First-principles data

Q: What does PET-MAD-S 1.6 (machine-learned potential) give for V2CP in P4/mmm?
A: The bulk modulus is 220 GPa.

Task: estimate the PBE result for Ag2Li2Cl3Br in Pmm2.
Answer: volume 20.8 Å³ per atom

Q: What does PW91 give for Ba3In2O5Cl2 in I4/mmm?
A: The bulk modulus is 64 GPa.

Q: What does PBE give for CrPtS4 in P2/m (+1.5% uniaxial strain parallel to [001])?
A: The density of states within about 0.2 eV of the Fermi level is 0.418 states/eV per atom, the spin polarisation near the Fermi level is 31.57 % and the largest spin moment on one atom is 2.939 μB.

Q: What does PBEsol give for NbW2Mo2 in Fmmm ((100) biaxial strain, ε = +1%)?
A: The density of states within about 0.2 eV of the Fermi level is 0.496 states/eV per atom, the energy relative to the unstrained cell is 4.787 meV/atom and the mean in-plane stress, positive in tension is 5.020 GPa.

Task: estimate the PET-OMat-S (machine-learned potential) result for ScAs in Fm-3m (pressurized to 16 GPa).
Answer: volume 17.9 Å³ per atom

Q: What does PBE give for MgZnSn4O10 in Amm2?
A: The shear modulus (Hill average) is 54.56 GPa, the Young's modulus (Hill average) is 144.1 GPa, the Poisson's ratio (Hill average) is 0.320, the longitudinal speed of sound in a polycrystal is 6.100 km/s and the transverse speed of sound in a polycrystal is 3.135 km/s.

Task: estimate the PET-OMAD-S (machine-learned potential) result for 8H-SiC ((10-10) biaxial strain, ε = +0.8%).
Answer: energy relative to the unstrained cell 2.066 meV/atom and mean in-plane stress, positive in tension 4.000 GPa

Task: estimate the PBE result for Pb2ZrHfO6 in P4mm ((001) biaxial strain, ε = +1%).
Answer: mean electron mass 0.34 electron masses

Task: estimate the RPBE result for ordered Sn0.375Ge0.625 in Pm ((001) biaxial strain, ε = +0.5%).
Answer: density of states within about 0.2 eV of the Fermi level 0.140 states/eV per atom, energy relative to the unstrained cell 0.410 meV/atom and mean in-plane stress, positive in tension 0.447 GPa

Q: What does rev-vdW-DF2 give for MgSnO2 in P4mm (on the lattice of CdSnO2) (remark: doubtful)?
A: The mean electron mass is 0.54 electron masses.

Task: estimate the r²SCAN result for HfTa2C3 in I4/mmm (-0.8% uniaxial strain parallel to [100]).
Answer: density of states within about 0.2 eV of the Fermi level 0.271 states/eV per atom

Task: estimate the PBE result for ZnO in P6422.
Answer: volume 11.1 Å³ per atom
Experiment gives ZnO (P63mc) a volume of 11.90 Å³/atom (293 K, diffraction).

Q: What does HSE06@PBE give for a two-dimensional crystal of ZnSnO2?
A: The calculated band gap is 3.36 eV.

Q: What does rev-vdW-DF2 give for SnBi4Te7 in P-3m1 ((0001) biaxial strain, ε = -1.5%)?
A: The strain normal to the (0001) plane is 1.696 %.

Q: What does BLYP+D3 give for phenacite-type Ge3N4 (-1% uniaxial strain parallel to [0001])?
A: The calculated band gap is 1.88 eV.

Q: What does PBEsol give for ScAl2N3 in P63mc (+3.38% shear deformation between [1-100] and [11-20])?
A: The energy relative to the unstrained cell is 3.716 meV/atom and the shear stress is 3.017 GPa.

Q: What does PBEsol+SOC give for NaCl-type InAs (+1.6% biaxial strain in (111), no Poisson relaxation)?
A: The calculated band gap is 0.00 eV.
Measurements on unstrained InAs (phase not stated) find a band gap of 0.36 eV (300 K, thermal band gap).

Task: estimate the PBE0@PBE result for La2YAl3O9 in P-3m1.
Answer: calculated band gap 5.68 eV

Task: estimate the LDA result for Ga4N3Sb in P3m1 (pressurized to 2 GPa).
Answer: volume 14.5 Å³ per atom

Q: What does LDA give for a two-dimensional crystal of In4TeSe2S?
A: The hole mass (harmonic mean over directions) is 0.252 m_e.

Q: What does PBEsol give for Na2BiNbO6 in R3 (keeping the Na2TaNbO6 lattice)?
A: The mean electron mass is 0.51 electron masses.

Q: What does PBEsol give for In3Al4P3As4 in R3m?
A: The hole mass (harmonic mean over directions) is 0.228 m_e.

Task: estimate the PET-OMat-S (machine-learned potential) result for MnFeAlAs in P21 (+1% uniaxial strain parallel to [100]).
Answer: volume 13.1 Å³ per atom